GGA-PBE run on tetragonal V2Se8I [No. 97] finished: average volume per atom = 27.2 Å³/atom
r²SCAN run on tetragonal Ti2AgCu [No. 99] finished: average volume per atom = 15.5 Å³/atom
LDA run on trigonal Sc2Ge2Se2S3 [No. 156] finished: average volume per atom = 20.4 Å³/atom
PET-MAD-S 1.6 (machine-learned potential) run on orthorhombic SiGe [No. 44], uniaxial strain ε = -0.8% along [100] finished: average volume per atom = 21.3 Å³/atom
r²SCAN run on Zn6SeTe5 [Cmmm] finished: average volume per atom = 23.1 Å³/atom
optB88-vdW run on face-centered cubic Ni finished: average volume per atom = 10.8 Å³/atom [experiment: volume = 10.94 Å³/atom (293 K, diffraction)]
PET-OMat-S (machine-learned potential) run on monoclinic CdZn3S4 [No. 6], -0.8% (100) biaxial strain finished: average volume per atom = 21.4 Å³/atom
PET-OMAD-S (machine-learned potential) run on tetragonal SrBaHf2O6 [No. 123], uniaxial strain ε = -1.5% along [110] finished: average volume per atom = 13.9 Å³/atom